Calculations on Tl5Cu4Sc10S20 (P-1) with r²SCAN+rVV10 yield a magnetization M of 0.00 μB/atom.

Calculations on a (2 1 0) slab of Zr<sub>5</sub>Ge<sub>4</sub> (P4<sub>1</sub>2<sub>1</sub>2, tetragonal) with r²SCAN yield a γ<sub>surf</sub> of 1.77 J/m².

With r²SCAN+D4, we obtain for Lu<sub>2</sub>C (Fd-3m, cubic) a magnetization M of 0.00 μB/atom.

With DFT-LDA, we obtain for Ir<sub>2</sub>Nb<sub>9</sub>N<sub>8</sub> (R3m, rhombohedral) a magnetization M of 0.00 μB/atom.

With vdW-DF3-opt2, we obtain for Bi<sub>2</sub>Se<sub>3</sub> (P6<sub>3</sub>mc, hexagonal) an atomic volume of 29.1 A^3/atom. Measurements on Bi2Se3 (R-3m) find a volume of 28.38 Å³/atom (diffraction).

With the study of doping limits (r²SCAN, against HSE06's band edges), we obtain for ordered Cd<sub>0.25</sub>Zn<sub>0.75</sub>O (P2<sub>1</sub>, monoclinic) a CBM energy minus n-type Fermi-level pinning energy of -1.59 eV and a p-type dopability limit above the valence band edge of 0.19 eV.

Calculations on TiTa<sub>2</sub>W<sub>5</sub>In (P4/nmm, tetragonal) with r²SCAN yield an atomic volume of 17.2 A^3/atom.

Calculations on Ca3SbN (P63/mmc) with r²SCAN yield an atomic volume of 23.4 A^3/atom. Measurements on Ca3SbN (Pm-3m) find a volume of 22.87 Å³/atom (diffraction).